DFT results

crystal & space group & case & method & result & experiment \\
\hline
silica & No. 180 & - & PBEsol+D3 & volume 14 Å³ per atom & volume 13.23 Å³/atom (diffraction) \\
trimolybdenum silicide & No. 225 & - & r2SCAN & density of states within about 0.2 eV of the Fermi level 0.664 states/eV per atom; mean Fermi velocity 4.850 10⁵ m/s & - \\
ordered W0.5Mo0.5Se2 & No. 51 & +3% biaxial strain in the (100) plane & HSE06@PBE & calculated smallest direct gap 1.671 eV & unstrained W0.5Mo0.5Se2 (alloy, P63/mmc): smallest direct gap 1.6 eV (80 K, reflectance) \\
2H-WSe2 & P63/mmc & +2% biaxial strain in the (0001) plane & LDA & lowest optical phonon at the zone centre (negative if imaginary) 23.98 cm⁻¹ & - \\